With rVV10, we obtain for Nd2Zr2O7 (space group Fd-3m) (remark: 4f levels left out) a calculated smallest direct band-gap energy E_g,dir of 3.45 eV.
With r2SCAN+rVV10, we obtain for Ba2BiInS5 (space group #36) a calculated smallest direct band-gap energy E_g,dir of 2.22 eV.
With vdW-DF2, we obtain for half-Heusler TiNiSn (space group #216) an average volume per atom of 18.8 Å³ per atom. In experiments on it, the volume is 17.47 Å³/atom (diffraction).
Calculations on L12 NbRh3 with revPBE yield an incompressibility of 242 GPa.
With GLLB-SC, we obtain for Pb3BiV3O12 (space group #9) (on the r2SCAN structure) a calculated band gap of 3.73 eV.
Calculations on Ti2Ga (space group #194) with HSEsol yield a magnetic moment per atom of 0.28 μB/atom.
Calculations on CaF2-type CoSi2 with HSE yield an average volume per atom of 12.4 Å³ per atom. As measured, CoSi2 (Fm-3m) has a volume of 12.87 Å³/atom (diffraction).
Calculations on chalcopyrite AgGaS2 (space group I-42d) with r2SCAN+D4 yield a lattice parameter along the a axis of 5.736 angstrom and a lattice parameter c of 10.322 angstrom. In the lab, AgGaS2 (I-42d) shows a = 5.75 Å (chalcopyrite, 300 K).
With r2SCAN+D3, we obtain for BaSnS2 (space group P21/c) an average volume per atom of 28.9 Å³ per atom. In experiments on it, the volume is 28.57 Å³/atom (diffraction).
Calculations on Li2In2GeS6 (space group #9) with HSE yield a calculated smallest direct band-gap energy E_g,dir of 3.17 eV. Experiment gives it a band gap of 3.45 eV (powder).
Calculations on cubic BaTiO3 (space group #221) with revTPSS yield a formation energy per atom of -3.19 eV per atom. As measured, BaTiO3 (P4mm) has a formation enthalpy of -1659.8 kJ/mol (298 K).
Calculations on spinel CdCr2S4 with PBE0 yield a magnetic moment per atom of 0.86 μB/atom. When it is measured, the saturation moment per atom is 0.8286 μB (single crystal, 4.5 K, SQUID magnetometry at 1 T).
Calculations on Ni (space group Fm-3m) with DFT-LDA yield a second-order elastic constant C33 of 350 GPa, a second-order elastic constant C44 of 159 GPa and a second-order elastic constant C66 of 159 GPa. Experimentally, it has a C44 of 118.5 GPa (298 K).
With revPBE, we obtain for tetragonal PbTiO3 (space group P4mm) (remark: it relaxed far from the starting structure) an average volume per atom of 14.8 Å³ per atom. When it is measured, the volume is 12.68 Å³/atom (298 K, diffraction).
With PBE0, we obtain for rutile CrO2 a lattice parameter along the a axis of 4.364 angstrom and a lattice parameter c of 2.924 angstrom. As measured, it has a = 4.41 Å.
Calculations on Tl2S (space group #146) with HSE06+D3 yield a calculated smallest direct band-gap energy E_g,dir of 1.40 eV. Experiment gives it a band gap of 1.12 eV (anti-CdI2-type superstructure, optical absorption).
With SCAN, we obtain for sylvanite AgAuTe4 a lattice parameter along the a axis of 8.930 angstrom, a cell length b of 4.528 angstrom, a lattice parameter c of 10.181 angstrom and a unit-cell angle β of 124.19 °. Experimentally, AgAuTe4 (P2/c) has b = 4.478 Å (X-ray structure refinement, on the paper's own axes).
Calculations on rock-salt AgBr (space group #225) with HSE yield a calculated smallest direct band-gap energy E_g,dir of 3.68 eV. When AgBr (phase not stated) is measured, the smallest direct gap is 4.44 eV (4.2 K, exciton peak plus binding energy, optical absorption).
With r²SCAN, we obtain for zircon ErVO4 a lattice parameter along the a axis of 7.059 angstrom and a lattice parameter c of 6.238 angstrom. When it is measured, a = 7.098, c = 6.272 Å (diffraction).
Calculations on mullite-type PbAlO(BO3) with HSEsol, Reuss's bound, as under hydrostatic pressure yield an incompressibility of 80 GPa.
With AM05, we obtain for ErPO4 (space group I41/amd) (remark: without LO-TO splitting) a highest phonon wavenumber at q = 0 (without LO–TO splitting) of 1047 cm^-1. In experiments on it, the highest zone-centre phonon is 1058 cm⁻¹ (295 K, micro-Raman).
Calculations on C15 LaAl2 with BLYP yield a second-order elastic constant C33 of 116 GPa, a second-order elastic constant C44 of 32.1 GPa and a second-order elastic constant C66 of 32.1 GPa.
With LAK, we obtain for ScNi2 (space group Fd-3m) a formation energy per atom of -0.38 eV per atom. Experiment gives it a formation enthalpy of -129 kJ/mol (powder, direct synthesis calorimetry).
Calculations on hcp Tm (space group #194) with r2SCAN+D4 yield a longitudinal elastic wave velocity of 3.13 km/s, a S-wave velocity V_S of 1.90 km/s and a Debye characteristic temperature of 200 K. Experiment gives it a longitudinal speed of sound of 3.009 km/s (293 K), a transverse speed of sound of 1.77 km/s and a Debye temperature of 200 K (0 K, from elastic constants).